Computed values

Calculations on Nb2CoIr (Pmn21) with r2SCAN meta-GGA yield an a-axis lattice constant of 4.321 Å, a b-axis lattice constant of 5.325 Å, a cell parameter along the c axis of 5.323 Å, a crystallographic density Dx of 11.85 g/cm^3, a mean nearest-neighbour distance of 2.575 Å and a d_min(Ir–first shell) of 2.570 Å.
Calculations on tetragonal Ti₂FePdAs₂ (#122) (under 2.5 GPa pressure) with HSE06 hybrid DFT yield an a-axis lattice constant of 5.733 Å, a cell parameter along the c axis of 11.21 Å, a crystallographic density Dx of 7.353 g/cm^3, a mean nearest-neighbour distance of 2.422 Å and a mean As-site bond distance (CN = 10) of 2.694 Å.
With DFT (PBEsol), we obtain for Co5Pd2 (C2/m) an a-axis lattice constant of 8.095 Å, a b-axis lattice constant of 3.604 Å, a cell parameter along the c axis of 5.735 Å, a crystallographic density Dx of 10.20 g/cm^3, a mean nearest-neighbour distance of 2.513 Å and a β angle of the conventional unit cell of 98.80 degrees.
Calculations on orthorhombic ZrTe₅ (#63) with r2SCAN+D3(BJ) yield an a-axis lattice constant of 4.016 Å, a b-axis lattice constant of 14.75 Å, a cell parameter along the c axis of 13.67 Å, a crystallographic density Dx of 5.981 g/cm^3, a mean nearest-neighbour distance of 2.885 Å and a d_min(Zr–first shell) of 2.962 Å. When ZrTe5 (Cmcm) is measured, a = 3.98, b = 14.5, c = 13.72 Å (orthorhombic Cmcm, earlier experimental structure determination, on the paper's own axes) and the density is 6.079 g/cm³ (298 K, pycnometry).
With HSE06+D3, we obtain for C24H18N6 (P-1) (-1.2% biaxial strain in the (010) plane) an a-axis lattice constant of 6.819 Å, a b-axis lattice constant of 8.646 Å, a cell parameter along the c axis of 9.355 Å, a crystallographic density Dx of 1.378 g/cm^3, a mean nearest-neighbour distance of 1.153 Å and a d_min(H–first shell) of 1.020 Å. Experimentally, C24H18N6 (P-1) has a = 6.899, b = 8.655, c = 9.67 Å (single crystal, 298 K, single-crystal X-ray diffraction, on the paper's own axes).
Calculations on HgHfO3 (R-3) (at 6 GPa) with r2SCAN meta-GGA yield an a-axis lattice constant of 5.554 Å, a cell parameter along the c axis of 14.70 Å, a crystallographic density Dx of 10.83 g/cm^3, a mean nearest-neighbour distance of 2.072 Å and a mean Hg-site bond distance (CN = 6) of 2.398 Å.
Calculations on Cr3AgO8 (C2/m) with DFT (PBEsol) yield an a-axis lattice constant of 8.416 Å, a b-axis lattice constant of 5.459 Å, a cell parameter along the c axis of 6.861 Å, a crystallographic density Dx of 4.135 g/cm^3, a mean nearest-neighbour distance of 1.715 Å and a β angle of the conventional unit cell of 93.33 degrees.
With r2SCAN+D3(BJ), we obtain for Te3Se4 (C2/m) (at 1.5 GPa) an a-axis lattice constant of 12.49 Å, a b-axis lattice constant of 3.850 Å, a cell parameter along the c axis of 8.976 Å, a crystallographic density Dx of 5.827 g/cm^3, a mean nearest-neighbour distance of 2.699 Å and a d_min(Se–first shell) of 2.501 Å.